First-principles data

formula	space group	system	expt.	method	remark	result
BaGeZn	P6<sub>3</sub>/mmc	+0.8% (0001) biaxial strain	-	HSEsol	-	lowest optical phonon at the zone centre (negative if imaginary) 67.15 cm⁻¹
Al<sub>3</sub>As<sub>4</sub>Ga<sub>5</sub>Sb<sub>4</sub>	Amm2	uniaxial [100] strain of +3%	-	PET-OMat-S (machine-learned potential)	-	lowest optical phonon at the zone centre (negative if imaginary) 51.08 cm⁻¹
Pd2PtSn	P4/mmm	-3% biaxial strain in the (001) plane	-	MS-B86bl	-	theoretical band gap 0.00 eV
AsIn<sub>4</sub>P<sub>2</sub>Sb	P3m1	-	-	PET-OMat-S (machine-learned potential)	-	elastic constant C44 17.29 GPa; Poisson's ratio (Hill average) 0.306; Vickers hardness (empirical estimate) 3.170 GPa; longitudinal speed of sound in a polycrystal 3.870 km/s; transverse speed of sound in a polycrystal 2.044 km/s; elastic Debye temperature 219.8 K
ZrO<sub>2</sub> (zirconia)	P4<sub>2</sub>/nmc	-2% (100) biaxial strain	ZrO2 (tetragonal, P42/nmc): smallest direct gap 5.87 eV (film, nanostructure, 5 nm layers in Al2O3 nanolaminate, Al2O3 absorption subtracted, optical transmission and reflection)	DD-r2SCANH	-	theoretical smallest direct gap 6.198 eV
CdSe<sub>3</sub>Te<sub>2</sub>Zn<sub>4</sub>	R3m	-	-	r²SCAN	-	mean electron effective mass 0.10 electron masses
C<sub>4</sub>GeSi<sub>4</sub>Sn	Cm	-	-	PBEsol	without LO-TO splitting	highest zone-center phonon frequency 828 cm⁻¹
Al<sub>3</sub>CoRu<sub>2</sub>	P4/mmm	-	-	LDA	-	density of states within about 0.2 eV of the Fermi level 0.679 states/eV per atom
AgPd<sub>2</sub>Sr<sub>2</sub>	Immm	-	-	TPSS	doubtful: it includes the strain energy of another functional's geometry	formation energy -0.45 eV per atom
Fe8Ga	I4/mmm	-	-	PET-OMat-S (machine-learned potential)	without LO-TO splitting	highest zone-center phonon frequency 294 cm⁻¹
Mo<sub>2</sub>O<sub>6</sub>TiV	R3	ε<sub>biax</sub> = +3.6% in the (0001) plane, all other strains zero	-	r2SCAN+D3(BJ)-ATM	-	theoretical band gap 0.00 eV
CaO<sub>6</sub>Rh<sub>2</sub>	P-31m	-	-	HSE06	-	theoretical band gap 0.00 eV
AgMgZn	P-6m2	-	-	r²SCAN	-	volume 17.3 Å³ per atom
LiMgO<sub>4</sub>V	Cmcm	-	volume 10.80 Å³/atom (293 K, diffraction)	MS1	-	volume 10.8 Å³ per atom
CoFeRhSi	F-43m	uniaxial [001] strain of +1%	-	PBEsol	-	volume 11.7 Å³ per atom
As<sub>2</sub>KMg<sub>2</sub>Na	P4mm	-	-	PBEsol	-	shear modulus (Hill average) 16.52 GPa; Young's modulus (Hill average) 42.17 GPa; elastic constant C11 73.86 GPa; elastic constant C12 7.94 GPa; elastic constant C13 19.36 GPa